DFT results

DFT (r2SCAN) run on TiSiSe [P4/nmm] (remark: doubtful: it relaxed to a cell whose proportions differ from the given one's by over 8%) finished: cell volume per atom = 17.4 A^3/atom
mBEEF run on C3H6CrN2O6 [P21/m], at p = 2 GPa finished: calculated band gap = 1.44 eV
DFT (r2SCAN) run on Mg3Y3RhCuZn [P-62c], +3.38% [1-100]/[11-20] shear strain finished: density of states within about 0.4 eV of the Fermi energy = 0.677 states/eV per atom, strain energy = 1.823 meV atom⁻¹, shear stress σs = 0.832 GPa
r2SCAN+D3(BJ) run on Bi4O3Te3 [R3m] finished: reciprocal of the direction-averaged inverse hole effective mass = 0.253 m0
DFT (r2SCAN) run on Sr2HfMoO6 [Fm-3m], in the unit cell of Ba2HfMoO6 finished: avg. NN distance rNN = 2.210 Å, average distance from the Sr site to its 12 nearest neighbors = 2.901 Å
DFT-PBEsol run on MgAgGaSe3 [Cm] finished: bulk modulus K = 55 GPa
PET-OMat-S (machine-learned potential) run on TaNi2Pd [Pmmn] finished: bulk modulus K = 220 GPa
SevenNet-l3i5 (machine-learned potential) run on LuAlH4F2 [I4/mmm] finished: cell volume per atom = 14.1 A^3/atom
DFT (r2SCAN) run on Ga6N2P3As [P3m1] finished: θD from the mean sound velocity = 433.6 K
AM05 run on CsCl-type rhodium aluminide finished: density of states within about 0.2 eV of the Fermi energy = 0.298 states/eV per atom, mean Fermi speed = 5.371 10⁵ m/s
MACE-MPA-0 (machine-learned potential) run on CoPdCu [Imm2] (remark: without LO-TO splitting) finished: top zone-centre optical mode = 191 cm⁻¹
vdW-DF-cx run on Sr2TeSe2 [I4/mmm], at p = 4 GPa finished: me* = 0.27 m0
DFT-PBEsol run on TiPt5P [P4/mmm] finished: formation energy = -0.71 eV atom⁻¹
DFT-PBEsol run on Ti6PtIn [Pm-3] finished: density of states within about 0.2 eV of the Fermi energy = 1.210 states/eV per atom, Voigt–Reuss–Hill shear modulus = 61.33 GPa, VRH Young's modulus = 160.9 GPa, elastic stiffness coefficient c11 = 245.2 GPa, elastic stiffness coefficient c12 = 90.89 GPa, elastic stiffness coefficient c44 = 52.58 GPa
DFT (r2SCAN) run on ordered Ba0.5Ca0.5Rh2In [P2/m], (001) in-plane biaxial strain of +3.6% finished: cell volume per atom = 25.4 A^3/atom
PET-OMAD-S (machine-learned potential) run on Ga2Mg5Bi [I4/mmm], (001) in-plane biaxial strain of -0.8% finished: strain energy = 0.402 meV atom⁻¹, mean in-plane normal stress in the tension-positive convention = -0.307 GPa
TM run on L12 Pd3Sn [Pm-3m], -2% biaxial strain in the (001) plane finished: strain energy = 10.85 meV atom⁻¹, mean in-plane normal stress in the tension-positive convention = -5.049 GPa
PET-OMat-S+D3(BJ) (machine-learned potential) run on C28H12F4N4O2S2 [P-1], at p = 1 GPa finished: cell volume per atom = 10.6 A^3/atom [experimental value: C28H12F4N4O2S2 (P-1) at ambient pressure: volume 11.58 Å³/atom (298 K, diffraction)]
DFT (r2SCAN) run on BaPbCl4 [P4/mmm] finished: calculated band gap = 3.70 eV
PET-OMat-S (machine-learned potential) run on LaZnGa [C2/m] finished: lowest zone-center optical phonon frequency (negative if imaginary) = 62.91 cm⁻¹
hybrid DFT (HSE06) run on Ba2FePtO6 [Fm-3m], (110) in-plane biaxial strain of +0.8% finished: maximum local spin moment = 4.126 μB
GFN1-xTB (tight binding) run on ordered Si0.125Ge0.875 [P-4m2], +3% strain along [001], no Poisson relaxation finished: strain energy = 6.435 meV atom⁻¹, uniaxial stress (tension positive) = 2.845 GPa
DFT-PBEsol run on CoCrRhSe4 [Cm], ↑↑↓ finished: maximum local spin moment = 2.441 μB, total energy with respect to the solution started from parallel spins = 9.311 meV per Cr atom, density of states within about 0.4 eV of the Fermi energy = 0.674 states/eV per atom, electron spin polarization in an energy window around EF = 4.62 %
r2SCAN+rVV10 run on ordered VCl0.5I2.5 [Amm2] finished: lattice parameter a = 6.418 Å, lattice constant b = 12.14 Å, c lattice constant = 6.880 Å, mass per unit volume = 4.782 g cm⁻³, avg. NN distance rNN = 2.613 Å
LMBJ run on Ca2OsBiO6 [R-3] finished: net spin moment = 0.30 μ_B/atom
r2SCAN+rVV10 run on ordered VS0.5Se1.5 [Pmn21], in the unit cell of Sn2SSe3 finished: calculated band gap = 0.00 eV
hybrid DFT (HSE06) run on InBi [P4/mmm], at 4 GPa (remark: doubtful) finished: mean Fermi speed = 10.44 10⁵ m/s
DFT (r2SCAN) run on ordered Hg0.4Cd0.6Te [R3m], (11-20) in-plane biaxial strain of +1% finished: strain energy = 1.288 meV atom⁻¹, mean in-plane normal stress in the tension-positive convention = 0.650 GPa
DFT (r2SCAN) run on ordered PbSi0.25Ge0.75 [Pmm2], in the unit cell of Sn4SiGe3 finished: density of states within about 0.2 eV of the Fermi energy = 0.212 states/eV per atom
DFT (LDA) run on CS2 [Cmce], +4.5% biaxial strain in the (010) plane, other dimensions held (remark: doubtful: it relaxed to a cell whose proportions differ from the given one's by over 8%) finished: calculated band gap = 2.76 eV
DFT-PBEsol run on AuAlO2 [Pna21] finished: cell volume per atom = 13.7 A^3/atom
PET-OMat-S (machine-learned potential) run on Ni2AgIr4 [Imm2] finished: formation energy = 0.12 eV atom⁻¹